When C2H6Cl5SeTa (Cmc2_1) is calculated with rVV10, the volume is 17.0 Å³ per atom.
When ordered In0.125Al0.875As0.875P0.125 (Cm) is calculated with SevenNet-0 (machine-learned potential), the volume is 23.8 Å³ per atom.
When Lu5N3O3 (Pmm2) is calculated with GGA-PBEsol, the volume is 18.1 Å³ per atom.
We ran EAM (force field) on Ag5Au3 (Amm2) and found that its volume is 16.9 Å³ per atom.
We ran PET-OMAD-S+D3(BJ) (machine-learned potential) on In3PAsSb (P3m1) and found that its volume is 28.3 Å³ per atom.
We ran r2SCAN meta-GGA on Ru3Ir (P3m1) ((0001) plane strained biaxially by -1.2%) and found that its volume is 13.5 Å³ per atom.
When CsSnBiBr6 (P-31m) is calculated with GGA-PBEsol, the volume is 39.9 Å³ per atom.
In the lab, unstrained AgAlSe2 (I-42d) shows a volume of 23.83 Å³/atom (diffraction). When AgAlSe2 (P-4m2) ((001) plane strained biaxially by +3%) is calculated with HSE06 hybrid DFT, the volume is 25.3 Å³ per atom.
When ordered Ba0.75Ca0.25S (P4/mmm) is calculated with PET-OMat-S (machine-learned potential), the volume is 31.4 Å³ per atom.
We ran HSE06 hybrid DFT on Ti7Ni6 (R-3m) and found that its volume is 13.5 Å³ per atom.
When BaAs3 (C2/m) (-2% uniaxial strain along [001]) is calculated with AM05, the volume is 27.3 Å³ per atom.
Experiment gives CO2 (Pa-3) at ambient pressure a volume of 14.82 Å³/atom (150 K, diffraction). We ran PBEsol+D3 on CO2 (P4_2/mnm) (under 1.5 GPa pressure) and found that its volume is 12.4 Å³ per atom.
When ordered GeS0.5Se0.5 (Pmn2_1) is calculated with r²SCAN+rVV10, the volume is 22.3 Å³ per atom.
When Fe5Si (P-62m) ((0001) plane strained biaxially by -0.5%) is calculated with r2SCAN meta-GGA (remark: doubtful), the volume is 11.6 Å³ per atom.
We ran rVV10 on ordered TiBr2.5I0.5 (Amm2) and found that its volume is 29.5 Å³ per atom.
When Si2GeO6 (C2) is calculated with GGA-PBEsol, the volume is 13.1 Å³ per atom.
We ran r2SCAN meta-GGA on AgHg2ScSe2S2 (P1) and found that its volume is 26.7 Å³ per atom.
Experimentally, C48H20Cl4 (P-1) has a volume of 10.75 Å³/atom (200 K, diffraction). We ran PET-MAD-S 1.6+D3(BJ) (machine-learned potential) on C48H20Cl4 (P-1) and found that its volume is 10.6 Å³ per atom.
Experimentally, BNH5Cl (Cmc21) has a volume of 10.29 Å³/atom (150 K, diffraction). We ran rev-vdW-DF2 on BNH5Cl (Cmc2_1) and found that its volume is 9.8 Å³ per atom.
We ran DFT-LDA on FeRh4Si2 (R-3m) and found that its volume is 13.2 Å³ per atom.
When Ta2Se3 (P21/m) (+1% uniaxial strain along [100]) is calculated with r2SCAN meta-GGA, the volume is 20.5 Å³ per atom.
We ran MACE-MPA-0 (machine-learned potential) on A15 Mo3Al (under uniaxial strain of +2% in the [111] direction) and found that its volume is 15.4 Å³ per atom.
We ran r2SCAN meta-GGA on Ga2Al5P7 (R3m) (under uniaxial strain of +2% in the [11-20] direction) and found that its volume is 20.6 Å³ per atom.
When Ti2W3Ni (C2) (under 2 GPa pressure) is calculated with MACE-MPA-0 (machine-learned potential) (remark: doubtful), the volume is 15.4 Å³ per atom.
We ran r2SCAN meta-GGA on Hf3TiBi2As2 (P-6m2) and found that its volume is 21.8 Å³ per atom.
When Ba3Cu4Sb4 (C2/m) (at 2 GPa) is calculated with MACE-MPA-0 (machine-learned potential), the volume is 26.1 Å³ per atom.
When LaCoGaSi (Cmcm) is calculated with r2SCAN meta-GGA, the volume is 18.7 Å³ per atom.
When Kr (Fm-3m) is calculated with HSE06+D3, the volume is 54.8 Å³ per atom.
We ran GGA-PBEsol on ordered Ba0.5Ca0.5Ag2GeS4 (P222) and found that its volume is 21.9 Å³ per atom.
We ran GGA-PBEsol on Ca2TiO3F2 (P4/nmm) and found that its volume is 12.6 Å³ per atom.
We ran GGA-PBEsol on La4Zn4Al3In (Pm) (-0.75% uniaxial strain along [100]) and found that its volume is 22.7 Å³ per atom.
When C9H10P2 (P2_1) is calculated with HSE06+D3, the volume is 11.4 Å³ per atom.